RPBE predicts that Mo3Be2 (P4/mbm, #127) (slab: large) (remark: −1.86 eV and −2.20 eV on other faces) has an oxygen adsorption energy calculated with the RPBE functional of -2.26 eV. r2SCAN predicts that Nb2VO3 (P4/mmm, #123) has a magnetic moment of 0.00 μ_B/atom. r2SCAN gives Sr6Ce2O9 (C2/m, #12) (remark: the magnetic order is undecided) a largest site-resolved magnetic moment of 0.91 μB, a magnetic polarization J of 0.08 T and an energy change from FM to the most stable non-FM ordering of 0.0 meV per magnetic atom. r2SCAN+rVV10 predicts that CuHTe (P213, #198) has a shear modulus of 13 GPa and an E-modulus of 36 GPa. r2SCAN gives stillwellite-type barium borophosphate a density of 4.18 g/cm³, an energy above the convex hull of competing phases of -24 meV atom⁻¹ and an energy of cohesion of 6.13 eV/atom. r2SCAN predicts that Ba11Au12Bi12 (P6322) has a magnetic moment of 0.00 μ_B/atom. r2SCANh gives NaSn2As3 (Cmc21, #36) an enthalpy of formation of -0.19 eV/atom. r2SCAN predicts that TlCu7Al6O14 (R-3, #148) has a shear modulus of 73 GPa and an E-modulus of 193 GPa. In experiments on RbCu2VS4 (Ama2), the band gap is 1.45 eV (optical measurement). G0W0 from r2SCAN predicts that RbCu2VS4 (Ama2, #40) (start: r²SCAN) has a min. Eg^dir (G0W0, r2SCAN start) of 2.09 eV and a G₀W₀/r²SCAN gap difference Eg(direct) − Eg(fundamental) of 0.07 eV. PBEsol predicts that KZr2TaON3 (R3m, #160) has a magnetic moment of 0.00 μ_B/atom. r2SCAN+U gives MnTi23O48 (Cm, #8) (remark: the magnetic order is undecided) a largest site-resolved magnetic moment of 2.55 μB, a magnetic polarization J of 0.04 T and an energy change from FM to the most stable non-FM ordering of 0.0 meV per magnetic atom. r2SCAN predicts that NbRh3Pd2 (P-3m1, #164) has an energy above the convex hull of competing phases of 32 meV atom⁻¹ and a DOS at EF of 0.78 per eV per atom. r2SCAN+rVV10 predicts that Ba2RhZn (P63/mmc, #194) has an enthalpy of formation of -0.32 eV/atom. r2SCAN predicts that the (110) surface of Re5Ge3 (I4/mcm, #140) (remark: perhaps lowered by a distortion) has an E_surf of 1.03 J m-2. r2SCAN+rVV10 predicts that Ta2MoTe2 (I4/mmm, #139) has a density of 10.79 g/cm³, an energy above the convex hull of competing phases of 108 meV atom⁻¹, an energy of cohesion of 5.77 eV/atom and a DOS at EF of 0.27 per eV per atom. Experimentally, Mg0.25Zn0.75O (alloy, wurtzite, P63mc) has a band gap of 3.8 eV (film, 300 K, optical absorption). r2SCANh predicts that MgZn3O4 (Pmc21) has a calculated VBM–CBM gap of 2.70 eV. r2SCANh gives gadolinium disilicate (C2/m, #12) a largest site-resolved magnetic moment of 6.88 μB, a magnetic polarization J of 0.00 T and an energy change from FM to the most stable non-FM ordering of -2 meV per magnetic atom. RPBE predicts that the (100) surface of Na2PdPtIn (Imm2, #44) has an adsorption energy of intact CO2 (RPBE) of -0.46 eV. r2SCAN predicts that In15IrV15SbO64 (P1, #1) has a mean atomic volume of 11.1 A^3/atom. r2SCAN predicts that the (11-2) surface of WSi2 (C2/m) has an E_surf of 2.21 J m-2. r2SCAN predicts that Nb6CoGa3 (Amm2, #38) has an enthalpy of formation of -0.29 eV/atom. r2SCAN+rVV10 gives CsAuSn14Te14 (I4/m, #87) a shear modulus of 14 GPa and an E-modulus of 38 GPa. r2SCAN predicts that LiCu5Mg3Zn4Al4Se16 (P1, #1) has an enthalpy of formation of -0.88 eV/atom. HSE06+D3 predicts that AgIn3P2Te2 (P-4m2, #115) has a calculated VBM–CBM gap of 0.88 eV.